compound, symmetry, functional, volume per atom [A^3/atom], expt.
Fe₂Gd₂SrO₇, "I4/mmm, tetragonal", r2SCAN+U, 13, -
FeCuF₆, "P2₁/c, monoclinic", r2SCAN+U, 12, -
WTa₄C₃, "P6₃/mmc, hexagonal", r²SCAN, 13, -
ZrCaSe₂, "P6₃/mmc, hexagonal", HSE, 22, -
Nb₄Cr₂O₁₃, "Cm, monoclinic", r2SCAN+U, 13, -
SeOBrCl, "P1̄, triclinic", r2SCAN+D4, 26, -
lanthana (La₂O₃), "R3̄c, rhombohedral", r2SCANh, 18, La2O3 (Ia-3): volume = 18.62 Å³/atom (diffraction)
FeLaCaO₄, "Aem2, orthorhombic", r2SCAN+U, 13, -
TiCu₂BaS₄, "Pma2, orthorhombic", GGA-PBE, 24, -
AuCd-type IrMo, -, r²SCAN, 15, volume = 14.64 Å³/atom (diffraction)
GaCr₃N, "P4̄m2, tetragonal", r²SCAN, 13, -
AgPS₃, "C2/m, monoclinic", r2SCAN+D4, 21, volume = 21.13 Å³/atom (diffraction)